At the OFR2 level, BaCdPt2In (space group F222) shows a mean atomic volume of 23.5 Å3/atom.

At the LDA level, Pd2Cd3 (space group P-3m1) shows a mean atomic volume of 18.4 Å3/atom.

According to r2SCAN, Hf₄C₂SiSn (space group P6̄m2) has a mean atomic volume of 16.4 Å3/atom.

According to vdW-DF3-opt2, B1 HfN has a mean atomic volume of 11.5 Å3/atom. In the lab, it shows a volume of 11.53 Å³/atom (diffraction).

According to HSE06, Ru7Al (space group Fm-3m) has a mean atomic volume of 13.3 Å3/atom.

At the WC level, RbBrF₆ (space group R3̄m) shows a mean atomic volume of 16.7 Å3/atom.

At the r2SCAN level, Pb₂SeS₃ (space group Fmm2) shows a mean atomic volume of 24.7 Å3/atom.

According to r2SCAN+rVV10, LaZn₃Ga (space group I4mm) has a mean atomic volume of 19.2 Å3/atom.

At the MACE-MPA-0 (machine-learned potential) level, Y₂O₂Te (space group P3̄m1) shows a mean atomic volume of 19.5 Å3/atom.

At the r2SCAN level, La2Pd3Ge (space group R-3m) shows a mean atomic volume of 20.0 Å3/atom.

At the AM05 level, W₃VC₂N₂ (space group R3̄m) shows a mean atomic volume of 9.7 Å3/atom.

According to LDA, Li2YSbSe4 (space group P2/m) has a mean atomic volume of 21.6 Å3/atom.